Within DFT-r2SCAN, hexagonal chromium disilicide is found to have a unit-cell parameter a of 4.365 Å and a unit-cell edge length c of 6.314 Å. Experiment gives it a = 4.428, c = 6.369 Å (hexagonal CrSi2 type, 300 K). B2 YAg was studied in vdW-DF-cx, where its unit-cell parameter a equals 3.588 Å. When YAg (Pm-3m) is measured, a = 3.61 Å (diffraction). altaite (lead telluride) was studied in DFT-PBE, where its bulk modulus K equals 39 GPa. As measured, PbTe (Fm-3m) has a bulk modulus of 41.1 GPa (NaCl type, single crystal, 298 K, ultrasonic). Within RPBE, Zr2Ga (space group I4/mcm, No. 140) is found to have a magnetic moment per atom of 0.00 Bohr magnetons per atom. Within vdW-DF2, Zr5Pb3 (space group P63/mcm) is found to have an atomic volume of 25.5 A^3/atom. In the lab, it shows a volume of 23.04 Å³/atom (diffraction). GdCOB (Ca4GdO(BO3)3) (space group Cm, No. 8) was studied in HSE06+D3, where its unit-cell parameter a equals 8.019 Å, its unit cell dimension b equals 15.877 Å, its unit-cell edge length c equals 3.522 Å and its unit-cell angle β equals 101.26 °. In experiments on it, a = 8.105, b = 16.032, c = 3.56 Å (295 K, powder XRD, on the paper's own axes). Mn2ZnAs2 (space group P-3m1, No. 164) was studied in optB88-vdW, where its atomic volume equals 18.0 A^3/atom. When it is measured, the volume is 19.13 Å³/atom (diffraction). Within PET-OMat, Reuss's bound at 300 K, on a structure that the potential relaxed and DFT didn't, hexagonal ReB2 (space group P63/mmc) is found to have a bulk modulus K of 329 GPa. In the lab, it shows a bulk modulus of 383 GPa (hexagonal ReB2 type, 295 K, resonant ultrasound spectroscopy). filled skutterudite CeFe4P12 (space group Im-3) was studied in optB88-vdW, where its E_form equals -0.66 eV per atom. Pd (space group Fm-3m) was studied in DFT (LDA), where its bulk modulus K equals 228 GPa. In the lab, Pd (Fm-3m) shows a bulk modulus of 180.8 GPa (300 K). Within DFT (LDA), TiCoSn (space group F-43m) is found to have an E_form of -0.40 eV per atom. Within DFT-r2SCAN, KEuSiS4 (space group P21) is found to have a m_spin(Eu) of 6.35 μ_B. cubic cesium silver bismuth chloride was studied in B3LYP, where its atomic volume equals 34.1 A^3/atom. In the lab, it shows a volume of 31.43 Å³/atom (293 K, diffraction). Within AM05, rock-salt manganese sulfide is found to have a m_spin(Mn) of 2.98 μ_B. As measured, it has an ordered moment of 5 μB (α, for Mn, low temperature, neutron diffraction). Ag2PdO2 (space group Immm, No. 71) was studied in vdW-DF-cx, where its E_form equals -0.24 eV per atom. Within MS2, naquite (iron monosilicide) is found to have an elastic stiffness constant C33 of 462 GPa, an elastic stiffness constant C44 of 186 GPa and an elastic stiffness constant C66 of 186 GPa. In experiments on it, the C44 is 125.2 GPa (single crystal, 300 K).